Computed values

formula  symmetry  system  theory  result  experiment
Zr3Mn2Ni6  #59  -  GGA-PBE  ΔEf -0.32 eV/atom  -
Ti2SiN  R-3m  +2.25% biaxial strain in the (11-20) plane  PET-OMat-S (machine-learned potential)  energy relative to the unstrained structure 9.741 meV/atom; average of the two in-plane principal stresses (tension taken as positive) 5.533 GPa  -
hafnium trisulphide  #11  (001)-plane biaxial strain: +4.5%, cell clamped out of plane  GW (G₀W₀@PBE)  theoretical energy band gap 2.18 eV  unstrained HfS3 (P21/m): band gap = 1.95 eV
willemite-II trisilicon tetranitride  -  [111] axis strained uniaxially by -0.75%  GFN1-xTB (tight binding)  theoretical lowest direct band-gap energy E_dir 4.868 eV  unstrained Si3N4 (γ, spinel, Fd-3m): band gap = 5.05 eV (direct)